Calculated properties

We ran DFT-r2SCAN on the dilute limit of O doping in Sc3Hf3C5 [#12] and found that its E_sol(O_C) is -8.05 eV, its E_sol(O_C) at the solubility limit is -1.20 eV and its volume change per O atom substituting for C is -6.7 Å³.

When NaBiTe2 [#227] is calculated with r2SCAN+rVV10, the modulus of rigidity is 20 GPa and the tensile modulus is 50 GPa.

When the (102) surface of Ni2Te [P4/nmm] (no spin) is calculated with DFT-r2SCAN, the surface energy σ is 0.27 J m-2.

We ran r2SCAN+rVV10 on Ba3H2Si2O6(01-15) [#166] and found that its semilocal ionization energy is 5.73 eV and its semi-local DFT electron affinity (EA) is 0.87 eV.

We ran DFT-r2SCAN on Heusler LiNi2Ge (remark: the magnetic order is undecided) and found that its net magnetic moment μ is 0.06 μB/atom.

We ran r2SCAN+rVV10 on Zr2N2Te [#62] and found that its enthalpy of formation is -1.45 eV per atom.

We ran DFT-PBEsol on ZnReSiO2N2 [#8] and found that its mass density is 8.14 g cm⁻³ and its energy relative to the most stable decomposition products is 116 meV atom⁻¹.

We ran DFT-r2SCAN on Ta4Sb [P4/nmm] and found that its net magnetic moment μ is 0.00 μB/atom.

We ran DFT-r2SCAN on Ba4MnIr4Cu(0 0 1) [#10] and found that its surface energy σ is 0.23 J m-2.

When Sr4In [P21/c] is calculated with DFT-r2SCAN, the bulk modulus B0 is 15 GPa.

When NaCd2GaTe4 [#31] is calculated with DFT-r2SCAN, the theoretical VBM–CBM gap is 1.48 eV.

We ran DFT-r2SCAN on CsHf2Sb2O [P4/mmm] (remark: the magnetic order is undecided) and found that its largest atomic magnetic moment is 0.04 μ_B, its saturation magnetization is 0.01 T, its absolute spin polarisation at the Fermi level is 31 % and its ferromagnetic stabilization energy relative to the lowest competing magnetic order is 2 meV per magnetic atom.

When Bi2MgCdZnBr12 [#149] is calculated with DFT-r2SCAN, the enthalpy of formation is -1.04 eV per atom.

When the (110) surface of NaCu2O4 [I41/a] is calculated with r2SCAN+U+rVV10, the work function is 5.84 eV.

We ran r2SCAN+rVV10 on the (120) surface of Ni3B [Pnma] (no spin) and found that its surface energy σ is 3.09 J m-2.

When AgBi2Te4 [#166] is calculated with r2SCAN+rVV10, the mass density is 7.89 g cm⁻³, the energy relative to the most stable decomposition products is 39 meV atom⁻¹, the atomisation energy per atom is 2.78 eV per atom and the density of states at the Fermi level is 0.71 per eV per atom.

When half-Heusler ZrPtSn is calculated with DFT-HSE06, the theoretical VBM–CBM gap is 1.32 eV.

When ScZrTe4(1 0 0) [#10] is calculated with r2SCAN+rVV10, the surface energy σ is 0.20 J m-2.

We ran r2SCAN+rVV10 on Cs2PbC14Bi6 [#6] and found that its modulus of rigidity is 30 GPa and its tensile modulus is 75 GPa.

We ran evGW0 on α-LiGaO2 and found that its theoretical VBM–CBM gap is 7.16 eV. As measured, LiGaO2 (Pna21) has an optical gap of 5.6 eV (at an unstated temperature, on a sample made by ion exchange).

When rhombohedral SnTe is calculated with r2SCAN+rVV10, the mass density is 6.40 g cm⁻³, the energy relative to the most stable decomposition products is -40 meV atom⁻¹ and the atomisation energy per atom is 3.27 eV per atom. As measured, SnTe (Fm-3m) has a density of 6.445 g/cm³ (single crystal, 300 K) and a cohesive energy of 568 kJ/mol, or 2.94 eV per atom (heats of formation).

We ran DFT-PBEsol on Pd4Ga3Sn [P21] and found that its net magnetic moment μ is 0.00 μB/atom.

We ran DFT-r2SCAN on SnSi2O5 [#14] and found that its net magnetic moment μ is 0.00 μB/atom.

We ran DFT-r2SCAN on Ti2CBi2 [R-3m] and found that its mass density is 8.50 g cm⁻³, its energy relative to the most stable decomposition products is 2 meV atom⁻¹, its atomisation energy per atom is 4.85 eV per atom and its density of states at the Fermi level is 0.48 per eV per atom.